First-principles data

Within r²SCAN+rVV10, AsTe2 [C2/m, No. 12] is found to have a theoretical VBM–CBM gap of 0.00 eV.

CoSnF6 [I4/m] (spins alternating (110) planes) was studied in HISS (remark: doubtful: the cells may differ in a second way, such as a distortion that only some of them made, so their differences needn't come from the stated change), where its theoretical VBM–CBM gap equals 5.07 eV.

Within TM, the Ta-Cu compound TaCu5 [P-62m, No. 189] (+3% [0001] uniaxial strain) is found to have a theoretical VBM–CBM gap of 0.00 eV.

Cs2NpBr6 (cesium neptunium bromide) [Fm-3m, No. 225] was studied in r²SCAN (remark: not the ground state), where its theoretical VBM–CBM gap equals 1.65 eV.

CBrN [Pmmn] (on the lattice of CClN) was studied in optB88-vdW, where its theoretical VBM–CBM gap equals 4.46 eV.

Ca3Sn2GeF18 [R32, No. 155] (at the lattice parameters of Sr3Sn2GeF18) was studied in GW (G0W0 from r²SCAN), where its theoretical VBM–CBM gap equals 9.78 eV.

RbPH [P1] was studied in SCAN, where its theoretical VBM–CBM gap equals 2.12 eV.

ordered Sc2Se1.5Te1.5 [R-3m, No. 166] ((0001)-plane biaxial strain: +1.5%) was studied in rev-vdW-DF2, where its theoretical VBM–CBM gap equals 0.37 eV.

C51H33Cl3O4S4 [P1, No. 1] was studied in DD-RSH-CAM, where its theoretical VBM–CBM gap equals 4.97 eV.

Within HSE, β-Li3TaO4 (-1% [001] uniaxial strain) is found to have a theoretical VBM–CBM gap of 6.24 eV. In the lab, unstrained Li3TaO4 (C2/c) shows a smallest direct gap of 4.85 eV (diffuse reflectance).

Within HSEsol, CSe2 [Cmce] (at 1 GPa) is found to have a theoretical VBM–CBM gap of 2.64 eV.

Within HSE06+D3(BJ), P2O3 [P21/m, No. 11] is found to have a theoretical VBM–CBM gap of 4.85 eV.

Within HSE, the Zr-Rh-Ga compound Zr3Rh2Ga4 [P-6, No. 174] (P = 4 GPa) is found to have a theoretical VBM–CBM gap of 0.00 eV.

Within r²SCAN50, Be2SnGePAs3 [P1, No. 1] is found to have a theoretical VBM–CBM gap of 3.32 eV.

the Ni-Au-Sn compound Ni5Au2Sn [I4/mmm, No. 139] was studied in optB88-vdW, where its theoretical VBM–CBM gap equals 0.00 eV.

Within GGA-PBEsol, the Ba-Pd-Cd compound BaPd2Cd [Pmmn, No. 59] is found to have a theoretical VBM–CBM gap of 0.00 eV.

the Ta-Pd compound Ta3Pd [Pm-3n, No. 223] was studied in MS-B86bl, where its theoretical VBM–CBM gap equals 0.00 eV.

Within r²SCAN, TaTiV5Pd [Immm] is found to have a theoretical VBM–CBM gap of 0.00 eV.

Within GGA-PBEsol, Cr2FeGaN (chromium iron gallium nitride) [P4/mmm, No. 123] ((001) in-plane biaxial strain of +2.4%, no out-of-plane cell relaxation) is found to have a theoretical VBM–CBM gap of 0.00 eV.

Within M06-2X, tetragonal SrSnO3 [I4/mcm, No. 140] is found to have a theoretical VBM–CBM gap of 7.62 eV. Experimentally, SrSnO3 (Pnma) has a band gap of 3.93 eV.

Within HSE, LaAlSiO [P63mc, No. 186] (P = 7.5 GPa) is found to have a theoretical VBM–CBM gap of 0.96 eV.

Within GGA-PBEsol, CsRbBrI [P4/mmm, No. 123] (uniaxially strained by -3% along [100], zero transverse strain) is found to have a theoretical VBM–CBM gap of 3.83 eV.

the W-Ti-Co-Al compound WTiCo8Al2 [P3m1, No. 156] was studied in HSE, where its theoretical VBM–CBM gap equals 0.00 eV.

RbIn2TiCl6 (rubidium indium titanium chloride) [R3, No. 146] ((0001) in-plane biaxial strain of +1.5%, no out-of-plane cell relaxation) was studied in PBEsol+DMFT, where its theoretical VBM–CBM gap equals 1.13 eV.

Na2TlAsO4 [I-42m, No. 121] was studied in r²SCAN, where its theoretical VBM–CBM gap equals 3.67 eV.

Within DFT-LDA, Li2RuO3 (lithium ruthenium oxide) [C2/m, No. 12] (C2 ordering, 50% unlike pairs) is found to have a theoretical VBM–CBM gap of 0.00 eV. When Li2RuO3 (monoclinic dimerized honeycomb (valence bond crystal), P21/m) is measured, the band gap is 0.11 eV (single crystal, 300 K, infrared reflectance with Tauc-Lorentz fit).

ZnSiSbP [I212121, No. 24] was studied in HSE, where its theoretical VBM–CBM gap equals 1.11 eV.

Hf2NiCu3AlGa [P3m1, No. 156] ((0001)-plane biaxial strain: +2.25%) was studied in OFR2, where its theoretical VBM–CBM gap equals 0.00 eV.

Li12As2BiP [Imm2] was studied in PBE0-1/3, where its theoretical VBM–CBM gap equals 1.86 eV.

AlB3N4 [Amm2] was studied in TPSSh, where its theoretical VBM–CBM gap equals 5.69 eV.

Within HSE06+D3(BJ), C6H4ClNO [P21, No. 4] ((100)-plane biaxial strain: +1%) is found to have a theoretical VBM–CBM gap of 2.17 eV.

HgBiAsSe [R3m] (on the lattice of HgInAsSe) was studied in DFT-LDA, where its theoretical VBM–CBM gap equals 0.00 eV.